Calculations on Ba2Cu2Cd2S5 in C2/m with optB88-vdW yield a calculated band-gap energy of 1.02 eV. Experiment gives it a band gap of 2.21 eV (UV-vis diffuse reflectance).
Calculations on Sn2GeSi3C2 in Pmm2 with N12-SX yield a calculated band-gap energy of 0.00 eV.
Calculations on monoclinic ordered Ta0.5Nb2.5Te4 in Pm with GGA-PBEsol yield a DOS within ~0.4 eV of EF of 0.423 states/eV per atom and a mixing energy relative to Nb3Te4 and Ta3Te4 in the P63/m structure of -0.987 meV per atom.
Calculations on HfZr3Pd4Cu4In4 in P-43m with GGA-PBEsol yield a cell volume per atom of 16.7 Å^3/atom.
Calculations on a neutral indium monovacancy in hexagonal Ti4InGeC2 in P-6m2 (32-atom cell) with r2SCAN meta-GGA yield a DOS within ~0.4 eV of EF of 0.489 states/eV per atom.
Calculations on a neutral Hf vacancy (site 1 of 2) in Pb3Hf2SnO9 in P3m1 (30-atom cell) with GGA-PBEsol (remark: doubtful: the moment doesn't fit the electron count, so bands are partly filled on this k-mesh) yield a calculated largest spacing between adjacent energy levels near the Fermi level of 2.023 eV and a calculated highest occupied to lowest unoccupied eigenvalue gap of 0.000 eV.
With GGA-PBEsol, we obtain for the (10-10) surface of Na3Ba3AsSb2 in P-62m (21.6 Å film) a γ_surf of 0.61 J/m^2.
Calculations on tetragonal Mg5Ta4 in I4/mmm with r2SCAN+rVV10 yield a DOS within ~0.4 eV of EF of 0.526 states/eV per atom.
Calculations on orthorhombic RbBeCl3 in Cmc21 with WC (remark: doubtful: it includes the strain energy of another functional's geometry) yield a formation energy of -1.74 eV per atom.
With GGA-PBEsol, we obtain for a cadmium substitutional on magnesium in rhombohedral MgY3O in R-3m (1 in 7) a DOS within ~0.4 eV of EF of 0.712 states/eV per atom.
Calculations on orthorhombic FeRuCo6Ni6 in Amm2 with r2SCAN meta-GGA yield a theoretical density of 9.286 g/cm3, an average nearest-neighbour interatomic distance of 2.463 Å, a lattice parameter a of 3.516 Å, a cell parameter along the b axis of 3.506 Å, a lattice parameter c of 25.03 Å and an average nearest-neighbor distance around Ru (CN = 12) of 2.557 Å.
With GGA-PBEsol, we obtain for F substituting for O (next to 1 Ir) in Ba2IrO4 in I4/mmm (1 in 20) a DOS within ~0.4 eV of EF of 0.407 states/eV per atom.
With HSE06 hybrid DFT, we obtain for a neutral Zn-on-Te antisite (site 3 of 4) in Cd5Zn2Se3Te4 in P1 (28-atom cell) a calculated largest spacing between adjacent energy levels near the Fermi level of 0.803 eV and a calculated highest occupied to lowest unoccupied eigenvalue gap of 0.803 eV.
With r2SCAN meta-GGA, we obtain for a neutral silicon monovacancy in trigonal Zr6FeSi2 in P31m (27-atom cell) an average outward displacement of the defect's nearest neighbors of 0.050 Å and a largest displacement of a host atom of 0.117 Å.
Calculations on cubic ZrCuGa in F-43m with GGA-PBEsol yield a cell volume per atom of 17.2 Å^3/atom.
With OFR2, we obtain for monoclinic CaLaAgSe3 in P21/m an effective mass of electrons of 0.53 m0.
Calculations on Li substituting for Si in YSi2 in P6/mmm (2.78% Li) with r2SCAN meta-GGA yield a DOS within ~0.4 eV of EF of 0.511 states/eV per atom.
Calculations on tetragonal magnesium germanium nitride(110) surface in I-42d (6.6 Å film) with HSE06 hybrid DFT yield a calculated min. direct gap of 3.135 eV. As measured, MgGeN2 (Pna21) has a band gap of 4.28 eV (film, optical transmittance).
Calculations on trigonal CoAg(11-20) surface in P3m1 (5.4 Å film) with HSE12 (remark: doubtful: the cells may be in different spin or electronic states, so their differences needn't come from the stated change) yield a magnetic moment of 1.02 μB/atom.
With HISS, we obtain for triclinic Sc3PTe in P-1 a DOS within ~0.4 eV of EF of 0.537 states/eV per atom.
With MACE-MPA-0 (machine-learned potential), we obtain for an arsenic substitutional on silicon in rhombohedral Co3Al3Si in R-3m (1 in 4) a substitutional energy of 0.90 eV.
Calculations on tetragonal chromium(III) nitride(101) surface in I4/m (8.5 Å film) with SOGGA yield a work function of 4.11 eV.
With GGA-PBEsol, we obtain for monoclinic InGa3Al4As8 in C2 a formation energy of -0.35 eV per atom.
With SOGGA, we obtain for an aluminum substitutional on zinc (4-fold site) in orthorhombic Ba2Au4AgZn3 in C222 (1 in 9) a DOS within ~0.4 eV of EF of 0.434 states/eV per atom.